## Zr6N5 [I4/mmm, tetragonal]
r2SCAN results
volume: 13.2 Å³ per atom

## TmGaSi [I41md, tetragonal]
r2SCAN results
volume: 18.9 Å³ per atom

## HoMg2S3 [P-3m1]
r²SCAN+rVV10 results
volume: 18.5 Å³ per atom

## Al2VO4 [Imma]
r²SCAN+U results
volume: 9.6 Å³ per atom

## CoAl(BO3)2 [R-3, rhombohedral]
r2SCAN results
volume: 7.9 Å³ per atom

## GeSbPSe [R3m, rhombohedral]
r²SCAN+rVV10 results
volume: 23.9 Å³ per atom

## Na2MgGeTe4 [I-4, tetragonal]
r2SCAN results
volume: 35.1 Å³ per atom

## Sc4TaN5 [I4/m, tetragonal]
r2SCAN results
volume: 11.1 Å³ per atom

## Au2InGaTe4 [Pccm]
r2SCAN results
volume: 32.0 Å³ per atom

## Na5Ca3SbN [P4mm, tetragonal]
r2SCAN results
volume: 29.1 Å³ per atom

## AgZn2AuO4 [C2/m, monoclinic]
HSE06 results
volume: 13.5 Å³ per atom

## CsCl-type ruthenium monosilicide
r2SCAN results
volume: 12.4 Å³ per atom

## Cr2ZrVO6 [R3]
r2SCAN results
volume: 10.7 Å³ per atom

## HoTm6S8 [Fm-3m, cubic]
r2SCAN results
volume: 21.0 Å³ per atom

## ZnIn6Pb4 [I4/mmm, tetragonal]
r2SCAN results
volume: 28.1 Å³ per atom

## Na3Be3GeAs2 [P-62m, hexagonal]
r2SCAN results
volume: 19.0 Å³ per atom

## NiCd2 [Cmcm, orthorhombic]
r2SCAN results
volume: 17.5 Å³ per atom

## fcc thulium
r2SCAN results
volume: 30.1 Å³ per atom
experiment: Tm (P63/mmc): volume 30.10 Å³/atom (diffraction)

## CuAlOSe [P4/nmm, tetragonal]
r2SCAN results
volume: 13.6 Å³ per atom

## HfOs2 [P63/mmc, hexagonal]
r2SCAN results
volume: 16.5 Å³ per atom

## Na3LaN [P4/mmm, tetragonal]
r2SCAN results
volume: 29.6 Å³ per atom

## Na2Cd3GeTe3Se3 [P1, triclinic]
r2SCAN results
volume: 30.0 Å³ per atom

## TiSe [P-6m2]
r²SCAN+D4 results
volume: 16.9 Å³ per atom
experiment: TiSe (P63/mmc): volume 17.06 Å³/atom (diffraction)

## Al2SiO4F2 [P42/mnm, tetragonal]
r2SCAN results
volume: 8.7 Å³ per atom
experiment: Al2SiO4F2 (Pnma): volume 9.55 Å³/atom (293 K, diffraction)

## normal spinel lithium zinc chloride
r2SCAN results
volume: 19.6 Å³ per atom
experiment: volume 19.77 Å³/atom (diffraction)

## LaSn6Ru3IrTe6 [R3, rhombohedral]
r2SCAN results
volume: 24.6 Å³ per atom

## Bi2SbAsO8 [P-1, triclinic]
r²SCAN+rVV10 results
volume: 12.0 Å³ per atom

## Bi12SiO20 [I23]
HSE06 results
volume: 15.9 Å³ per atom
experiment: volume 15.63 Å³/atom (diffraction)

## B2 W0.5Mo0.5
r2SCAN results
volume: 15.8 Å³ per atom

## WTc3 [P42/mmc]
r2SCAN results
volume: 14.9 Å³ per atom

## Cu8GeS6 [Pmn21, orthorhombic]
HSEsol results
volume: 15.9 Å³ per atom
experiment: volume 16.14 Å³/atom (diffraction)

## trifluorosulfonium tetrafluoroborate [P23, cubic]
r²SCAN+rVV10 results
volume: 14.6 Å³ per atom
experiment: (SF3)(BF4) (Pnma): volume 13.77 Å³/atom (diffraction)